cubic perovskite BaFeO3 / optPBE-vdW / volume per atom: 12.4 Å³ per atom [lab value: BaFeO3 (R3m): volume 13.08 Å³/atom (293 K, diffraction)]
Hg5Be2Te7 [R-3m] / r²SCAN / volume per atom: 25.9 Å³ per atom
AuAg [R-3m] / r²SCAN / volume per atom: 17.4 Å³ per atom
Zn2PtO4 [Imma], Imma order with 62% unlike pairs / r²SCAN / volume per atom: 11.0 Å³ per atom
CuGaTeS [Cc], +2% biaxial strain in the (001) plane / PET-MAD-S 1.6 (machine-learned potential) / volume per atom: 23.0 Å³ per atom
ordered Hf0.75Zr0.25Ru [C2/m] / GGA-PBEsol / volume per atom: 16.6 Å³ per atom
In2Al3As3Sb2 [Imm2] / PET-OMat-S (machine-learned potential) / volume per atom: 28.4 Å³ per atom
GaAlSTeSe [P1], P1 order with 71% unlike pairs / PET-OMAD-S (machine-learned potential) / volume per atom: 25.7 Å³ per atom
NiCu4Al2 [R-3m], +1.6% uniaxial strain along [11-20] / GGA-PBEsol / volume per atom: 12.2 Å³ per atom
K2ScTlCl6 [R3], R3 order with 100% unlike pairs / PET-OMat-S (machine-learned potential) / volume per atom: 32.9 Å³ per atom
ordered MgS0.5Te0.5 [Pmc2_1] / PET-OMat-S (machine-learned potential) / volume per atom: 28.2 Å³ per atom
In2ZrI6 [P-31m], at 3 GPa / r2SCAN+rVV10 / volume per atom: 35.8 Å³ per atom
TaMoRh2 [P4/mmm] / GGA-PBEsol / volume per atom: 14.8 Å³ per atom
RhCu5 [C2/m] / GGA-PBEsol / volume per atom: 11.9 Å³ per atom
L12 PdCu3 / r2SCAN+SOC / volume per atom: 12.4 Å³ per atom [lab value: volume 12.56 Å³/atom (diffraction)]
Nb2PtAl3 [R-3m] / r2SCAN+SOC / volume per atom: 15.6 Å³ per atom
SrRuO3 [Imma] / PET-OMat-S (machine-learned potential) / volume per atom: 12.4 Å³ per atom [lab value: SrRuO3 (Pnma): volume 12.08 Å³/atom (diffraction)]
Ag2Hg2TiS4 [I-42m] / TM / volume per atom: 21.8 Å³ per atom
Rb3RhClF5 [Cm] / r2SCAN+SOC / volume per atom: 23.6 Å³ per atom
In2Ga2AsSb3 [R-3m] / HSE12s / volume per atom: 24.5 Å³ per atom
AlFe2Si [Fm-3m] / r²SCAN / volume per atom: 10.8 Å³ per atom
TiCoPtAl [F-43m] / PET-OMat-S (machine-learned potential) / volume per atom: 14.1 Å³ per atom
orthorhombic SiSe2 [Ibam], -1.5% biaxial strain in the (001) plane / r2SCAN+D3(BJ) / volume per atom: 27.1 Å³ per atom [lab value: unstrained SiSe2 (Ibam): volume 28.28 Å³/atom (diffraction)]
Sr2PtAuIn12 [I4/mmm] / mBEEF / volume per atom: 26.1 Å³ per atom
Ba2Li2STeF2 [P4mm] / HSE / volume per atom: 22.2 Å³ per atom
Zn2HgS2Te [I-4m2], at 1.5 GPa / HSE / volume per atom: 24.2 Å³ per atom
Mg2SnSiN4 [I-4] / MACE-MPA-0 (machine-learned potential) / volume per atom: 12.6 Å³ per atom
La2Ni4CoSi3 [P-4m2] / r²SCAN / volume per atom: 16.0 Å³ per atom
Ta3B4 [Immm], +1.5% uniaxial strain along [001] / GGA-PBEsol / volume per atom: 10.3 Å³ per atom [lab value: unstrained Ta3B4 (Immm): volume 10.30 Å³/atom (diffraction)]
SrAg3 [R-3m] / GGA-PBEsol / volume per atom: 24.2 Å³ per atom
Zn2SSe [R3m] / GGA-PBEsol / volume per atom: 20.8 Å³ per atom
Nb3FeCu [Fmmm], -2.25% biaxial strain in the (001) plane / PET-MAD-S 1.6 (machine-learned potential) / volume per atom: 15.7 Å³ per atom